## trigonal Bi5In4Na3O18 (P3, #143), temperature: 300
Boltzmann equation in PET-MAD, on a structure that the potential relaxed and DFT didn't results
MLIP-BTE ⟨κ_lat⟩ at 300 K: 1.81 W m-1 K-1
κL,avg (300 K, isotopically pure, BTE, MLIP): 1.81 W m-1 K-1
avg. phonon linewidth/frequency (300 K, BTE, ML potential): 4.8 %
wave-like tunneling fraction of κL at 300 K from the Boltzmann transport equation with a machine learning potential: 27 %
relative weight of the four-phonon channel in the scattering of phonons that carry heat, from MLIP-based Boltzmann transport at 300 K: 7 %
mean free path above which phonons carry half of the heat at 300 K (Boltzmann transport, machine-learned potential): 28.7 nm

## cubic InSe2Tl (Fd-3m, #227)
r2SCAN, of the electrons alone, at long wavelengths results
birefringence magnitude: 0.000
refr. index: 3.850
measured: InSe2Tl (I4/mcm): refractive index = 2.99 (at 1150 nm, in the basal plane, Sellmeier fit to earlier ellipsometry data)

## rhombohedral Al3BeHfSc (R-3m, #166)
r2SCAN results
cell volume per atom: 16.4 Å^3/atom

## Cu6Hg3Sb4S12 (R3)
r2SCAN results
cell volume per atom: 21.8 Å^3/atom